## IrRuEuGe₂ (space group F222, orthorhombic)
PBEsol+U+SOC results
magnetic moment: 1.4 μB/atom

## Cu₂TiZrSi₄ (space group P4mm, tetragonal)
r2SCAN+SOC results
formation energy per atom: -0.5 eV/atom

## Rh₉V₂Hf (space group P3̄m1, trigonal), +1.6% biaxial strain in the (0001) plane
r2SCAN results
remark: without LO-TO splitting
highest optical phonon frequency at Γ: 254 1/cm

## ScS (space group P6₃/mmc, hexagonal)
PBEsol results
average volume per atom: 17 Å3/atom
experiment: ScS (Fm-3m): volume = 17.23 Å³/atom (diffraction)